First-principles data

Q: What does GGA-PBE give for tetragonal Ga2AlAs3 (space group I-4m2)?
A: The C33 is 100.6 GPa, the C44 is 50.90 GPa, the polycrystalline Poisson's ratio ν (Hill average) is 0.235, the theoretical Vickers hardness (Hv, empirical model) is 6.096 GPa, the isotropic aggregate VP is 5.054 km s⁻¹ and the shear sound speed (polycrystalline) is 2.973 km s⁻¹.

Task: estimate the GGA-PBEsol result for hexagonal ordered W0.25Mo0.75N (space group P-6m2).
Answer: C33 801.3 GPa and C44 243.7 GPa

Task: estimate the AM05 result for tetragonal MgZr2As3Cl (space group P4/mmm).
Answer: C33 201.3 GPa, C44 26.62 GPa, polycrystalline Poisson's ratio ν (Hill average) 0.276, isotropic aggregate VP 5.366 km s⁻¹, shear sound speed (polycrystalline) 2.983 km s⁻¹ and θD^el 354.8 K

Q: What does DFT-LDA give for trigonal In4TeSeS2 (space group P3m1)?
A: The C33 is 42.64 GPa, the C44 is 12.75 GPa and the polycrystalline Poisson's ratio ν (Hill average) is 0.289.

Task: estimate the AM05 result for tetragonal ordered MgS0.5Se0.5 (space group P-4m2).
Answer: C33 65.93 GPa, C44 27.09 GPa, polycrystalline Poisson's ratio ν (Hill average) 0.338, isotropic aggregate VP 5.392 km s⁻¹, shear sound speed (polycrystalline) 2.664 km s⁻¹ and θD^el 304.7 K

Task: estimate the PBE+D3(BJ) result for hexagonal ReSSe (space group P63mc).
Answer: C33 65.94 GPa and C44 19.96 GPa

Q: What does rVV10 give for trigonal GeSe2 (space group P-3m1)?
A: The C33 is 26.82 GPa and the C44 is 6.44 GPa.

Q: What does GFN1-xTB (tight binding) give for hexagonal NbW3Se8 (space group P-6m2)?
A: The C33 is 89.44 GPa and the C44 is 9.94 GPa.

Q: What does GGA-PBE give for tetragonal Ga2AlSb3 (space group I-4m2)?
A: The C33 is 73.60 GPa, the C44 is 36.17 GPa, the polycrystalline Poisson's ratio ν (Hill average) is 0.240, the theoretical Vickers hardness (Hv, empirical model) is 4.386 GPa, the isotropic aggregate VP is 4.168 km s⁻¹ and the shear sound speed (polycrystalline) is 2.438 km s⁻¹.

Task: estimate the r²SCAN result for wurtzite MgTe.
Answer: C33 62.49 GPa and C44 11.70 GPa

Q: What does PBE+D3(BJ) give for cinnabar-type HgSe?
A: The C33 is 56.07 GPa, the C44 is 19.25 GPa and the polycrystalline Poisson's ratio ν (Hill average) is 0.287.
Experimentally, HgSe (F-43m) has a Poisson's ratio of 0.361 (isotropic average of measured elastic constants).

Q: What does GGA-PBEsol give for LiCl (space group P63mc)?
A: The C33 is 33.79 GPa and the C44 is 7.93 GPa.

Q: What does r²SCAN give for trigonal InGa3P3As (space group P3m1)?
A: The C33 is 175.2 GPa, the C44 is 37.68 GPa, the polycrystalline Poisson's ratio ν (Hill average) is 0.256, the theoretical Vickers hardness (Hv, empirical model) is 6.951 GPa, the isotropic aggregate VP is 5.545 km s⁻¹ and the shear sound speed (polycrystalline) is 3.176 km s⁻¹.

Task: estimate the vdW-DF-cx result for t-HfO2.
Answer: C33 367.6 GPa, C44 47.78 GPa and polycrystalline Poisson's ratio ν (Hill average) 0.318
Experimentally, HfO2 (phase not stated) has a Poisson's ratio of 0.25 (bulk value).

Q: What does GGA-PBE give for hexagonal diamond Si?
A: The C33 is 204.4 GPa, the C44 is 48.37 GPa, the polycrystalline Poisson's ratio ν (Hill average) is 0.220, the theoretical Vickers hardness (Hv, empirical model) is 9.230 GPa, the isotropic aggregate VP is 8.650 km s⁻¹ and the shear sound speed (polycrystalline) is 5.184 km s⁻¹.
Experiment gives Si (Fd-3m) a Poisson's ratio of 0.22 (polycrystal, polysilicon), a longitudinal speed of sound of 8.95 km/s (298 K, isotropic average from elastic moduli) and a transverse speed of sound of 5.41 km/s. Experiment gives Si (cubic, Fd-3m) a Knoop hardness of 1150 kgf/mm² (298 K).

Task: estimate the GGA-PBE result for Cd2ZnS2Se (space group P3m1).
Answer: C33 98.71 GPa, C44 15.85 GPa, polycrystalline Poisson's ratio ν (Hill average) 0.343, isotropic aggregate VP 4.048 km s⁻¹, shear sound speed (polycrystalline) 1.978 km s⁻¹ and θD^el 225.6 K